tin hafnium molybdenum sulfide (SnHfMoS6) [No. 156] by r²SCAN+rVV10 -> ρ_calc 5.134 g/cm³, mean NN distance 2.508 Å, cell parameter a 3.526 Å, cell length c 17.58 Å, avg. NN distance at the Hf site (6 neighbors) 2.519 Å
LaNiNb2O7F [P4/mmm] by MACE-MPA-0 (machine-learned potential) -> atomic volume 14.9 Å³ per atom
Ba3GeAlSn2 [Imm2] by DFT (r2SCAN) -> ρ_calc 5.065 g/cm³, mean NN distance 3.051 Å, cell parameter a 4.581 Å, lattice constant b 5.232 Å, cell length c 20.49 Å, avg. NN distance at the Ge site (3 neighbors) 2.691 Å
Al2In4NP5 [No. 6] by DFT (r2SCAN) -> enthalpy of formation -0.38 eV atom⁻¹
manganese tetraboride [No. 58], +2% biaxial strain in the (100) plane by PET-OMat-S (machine-learned potential) -> strain-induced change in total energy 11.18 meV atom⁻¹, direction-averaged in-plane stress σip (positive for tension) 12.04 GPa
barium hafnium selenide (BaHfSe3) [No. 140] by DFT (r2SCAN) -> electron effective mass 0.32 mₑ
intermetallic Nb5MnIr4 [No. 123] by PET-OMat-S (machine-learned potential) -> enthalpy of formation -0.39 eV atom⁻¹
GaInLi2Se2Te2 [No. 42] by DFT (r2SCAN) -> energy per atom referenced to the C2 atomic arrangement 16.77 meV atom⁻¹
Cr8Al [I4/mmm], +0.5% uniaxial strain along [001] by MS2 -> electronic DOS in a window of about ±0.2 eV centered on the Fermi energy 0.682 states/eV per atom
Al6Se5S [No. 156] by DFT (LDA) -> electron effective mass 0.50 mₑ
Nb2Co2GaBi [I-42d] by hybrid DFT (HSE06) -> C13 100.5 GPa, C33 307.3 GPa, C44 76.06 GPa, isotropic Poisson ratio (VRH) 0.283, longitudinal acoustic velocity (polycrystalline average) 5.456 km/s, polycrystalline transverse sound velocity 3.002 km/s
CuHfF6 [R-3] by PBEsol+DMFT -> largest screened d-shell local moment in the paramagnetic phase 0.960 μ_B, instantaneous d-shell moment (maximum over sites) 0.982 μ_B
C10O10Re2 [C2/c] by HSE12s -> theoretical smallest direct gap 3.835 eV
cadmium mercury zinc sulfide (CdHg2ZnS4) [No. 156] by AM05 -> minimum optical phonon frequency ω_min at the Γ point (imaginary modes negative) 20.24 cm⁻¹
SrCa3O12 [C2] by DFT (r2SCAN) -> ρ_calc 3.268 g/cm³, mean NN distance 1.694 Å, cell parameter a 13.05 Å, lattice constant b 5.752 Å, cell length c 6.122 Å, cell angle beta (conventional cell) 117.9 degrees
Tl3AsS3 [No. 160], -1.6% biaxial strain in the (0001) plane by DFT (PBEsol) -> minimum optical phonon frequency ω_min at the Γ point (imaginary modes negative) 26.50 cm⁻¹
OsRbCsCl4Br2 [No. 119] by DFT (r2SCAN) -> largest local magnetic moment (spin contribution) 1.321 μ_B
C18H8N4O2 [C2/m] by DFT (LDA) -> theoretical VBM–CBM gap 1.33 eV
CS14 [R-3m], at 2 GPa by PBEsol+D3(BJ) -> theoretical VBM–CBM gap 2.25 eV
titanium nickel silicide (TiNiSi4) [No. 22] by r²SCAN+rVV10 -> electronic DOS in a window of about ±0.2 eV centered on the Fermi energy 0.545 states/eV per atom
VSn2 [P6422] by DFT (PBEsol) -> electronic DOS in a window of about ±0.2 eV centered on the Fermi energy 0.736 states/eV per atom, spin polarisation near the Fermi level 28.02 %, largest local magnetic moment (spin contribution) 0.435 μ_B
cobalt distannide [No. 140], +2% uniaxial strain along [100] by DFT (r2SCAN) -> atomic volume 18.3 Å³ per atom [measured: unstrained CoSn2 (I4/mcm): volume 18.42 Å³/atom (diffraction)]
platinum silicide [No. 194] by DFT (LDA) -> atomic volume 15.4 Å³ per atom [measured: PtSi (Pnma): volume 14.79 Å³/atom (diffraction)]
intermetallic V9Re4 [No. 166] by PET-OMat-S (machine-learned potential) -> enthalpy of formation -0.05 eV atom⁻¹